Computed values

AM05 predicts that Ga2Al3As5 (No. 119) has a direction-averaged hole mass mh (harmonic mean) of 0.149 m_0.
r²SCAN+D3(BJ)-ATM gives Cd3MgZn2O6 (No. 157) (+0.5% uniaxial deformation along [11-20]) a strain-induced change in total energy of 0.086 meV per atom and an applied uniaxial stress (σ > 0 for tension) of 0.392 GPa.
rVV10 predicts that WReS4 (No. 187) has a D(E) averaged from about 0.2 eV below to about 0.2 eV above EF of 0.612 states/eV per atom.
PET-MAD-S 1.6 (machine-learned potential) predicts that CdZnW2O8 (No. 3) (+0.8% biaxial strain parallel to (100)) has a mean atomic volume of 11.8 A^3/atom.
GGA-PBEsol predicts that GaAlNP (Pmc21) has a formation energy of -0.61 eV/atom.
DFT-LDA predicts that MgSc2C2 (No. 187) (+1% biaxial strain parallel to (0001)) has a mean atomic volume of 15.1 A^3/atom.
GGA-PBEsol predicts that Na2NiO2 (No. 36) has a calculated Eg^dir of 1.170 eV.
r²SCAN predicts that a 2D sheet of WSeTe (+2.4% equibiaxial in-plane strain) has an electron affinity (EA) of 3.99 eV.
MACE-MPA-0 (machine-learned potential) gives Ge9Si (No. 160) (-1% uniaxial deformation along [11-20]) a mean atomic volume of 22.9 A^3/atom.
GGA-PBEsol predicts that In5AlN6 (No. 157) (remark: doubtful: the gap is so narrow that the bands may be inverted) has an average electron effective mass of 0.04 m_0.
GGA-PBEsol gives Nb2AlC MAX phase an a-axis lattice constant of 3.090 Å, a c-axis lattice parameter of 13.84 Å, a crystallographic density Dx of 6.525 g/cm³, an average distance from each atom to its closest neighbor of 2.340 Å, a minimum distance from C to its nearest neighbors of 2.168 Å and a longest center-to-vertex distance in the C coordination polyhedron of 2.168 Å. In the lab, Nb2AlC (P63/mmc) shows a = 3.107, c = 13.888 Å (polycrystal, aluminium-poor samples) and a density of 6.34 g/cm³ (polycrystal).
WC gives rutile VO2 (P42/mnm) (spins alternating (101) planes) a calculated electronic band gap of 0.00 eV. Measurements on VO2 (phase not stated) find a band gap of 0.6 eV (approximate value).
GGA-PBE gives Bi2Se3O10 (No. 15) an a-axis lattice constant of 16.17 Å, a b-axis length of 7.882 Å, a c-axis lattice parameter of 8.114 Å, a crystallographic density Dx of 5.636 g/cm³, an average distance from each atom to its closest neighbor of 1.787 Å and an interaxial angle β in the conventional cell of 111.8 degrees. Experiment gives it b = 7.438 Å (single crystal, 173 K, single-crystal X-ray diffraction, on the paper's own axes).
SCAN gives CaAl2Si2 (No. 164) (fixed SrAl2Si2 cell) a D(E) averaged from about 0.2 eV below to about 0.2 eV above EF of 0.067 states/eV per atom.
GGA-PBEsol gives perovskite-type RbNbO3 (No. 38) (+1.2% uniaxial deformation along [001]) a static dielectric constant κ of 70.2. Experimentally, unstrained RbNbO3 (Amm2) has a static permittivity of 76 (powder, 200 K, dielectric measurement).
GGA-PBE predicts that K2PtC2 (No. 164) ((0001)-plane biaxial strain: +2%, cell clamped out of plane) has a calculated Eg^dir of 0.946 eV.
GGA-PBEsol predicts that Sn2ZrTiO6 (No. 160) has a mean atomic volume of 13.4 A^3/atom.
GGA-PBEsol predicts that LuScAl2O6 (I-42m) (on the lattice of LaScAl2O6) (remark: without LO-TO splitting) has a maximum zone-center phonon frequency (no LO-TO splitting) of 749 1/cm.
r²SCAN predicts that LuNi5 (No. 191) has a D(E) averaged from about 0.2 eV below to about 0.2 eV above EF of 0.727 states/eV per atom, a DOS spin polarization near EF of -50.42 % and a maximum site-projected spin moment of 0.434 μB.
GGA-PBE predicts that L10 NiZn (No. 123) has a lowest optical phonon frequency at Γ (imaginary shown as negative) of 207.0 1/cm.
GGA-PBE predicts that Ba2LaTaO6 (No. 148) has an a-axis lattice constant of 6.195 Å, a c-axis lattice parameter of 14.92 Å, a crystallographic density Dx of 6.936 g/cm³, an average distance from each atom to its closest neighbor of 2.201 Å, a minimum distance from O to its nearest neighbors of 2.020 Å and a longest center-to-vertex distance in the O coordination polyhedron of 2.020 Å.
GFN1-xTB (tight binding) gives PbGe9 (No. 44) a D(E) averaged from about 0.2 eV below to about 0.2 eV above EF of 0.046 states/eV per atom, a GH of 29.06 GPa, an aggregate Young's modulus Y (VRH) of 75.83 GPa, a Poisson's ratio (Voigt–Reuss–Hill average) of 0.305, an isotropic aggregate VP of 4.316 km/s and a transverse sound velocity vt of the polycrystalline aggregate of 2.287 km/s.
optB88-vdW gives PtSSe (C2/m) (-0.5% uniaxial strain along [001]) (remark: doubtful) a D(E) averaged from about 0.2 eV below to about 0.2 eV above EF of 0.122 states/eV per atom.
GGA-PBEsol predicts that Heusler AuCuZn2 (Fm-3m) has a crystallographic density Dx of 11.66 g/cm³, an average distance from each atom to its closest neighbor of 2.625 Å, an a-axis lattice constant of 6.063 Å and a mean bond length between the Cu site and its 8 nearest neighbours of 2.625 Å. In experiments on it, a = 6.127 Å (β″, Heusler (Cu2MnAl type), alloy 25.22 Au, 24.72 Cu, 50.06 at.% Zn).